ZnCdO2, (110)-cut slab, film thickness ~9 Å, {100}-oriented with respect to the parent cubic axes, Mn in place of the outermost Cd by PBE → magnetic moment 0.61 μB per atom
AuSn2In2 in #5, substitutional Li impurity at the Au site (site 1 of 2), 1 of 6 replaced by LDA → density of states within about 0.4 eV of the Fermi level 0.417 states/eV per atom
NbAs2(100) surface in #12, t_film = 12.2 Å by revPBE → computed band gap 0.00 eV; vs measured: bulk NbAs2 (C2/m): band gap = 0 eV (a metal, no gap)
InGaAsBi in #160 by optB88-vdW (remark: doubtful: it includes the strain energy of another functional's geometry) → formation energy -0.03 eV per atom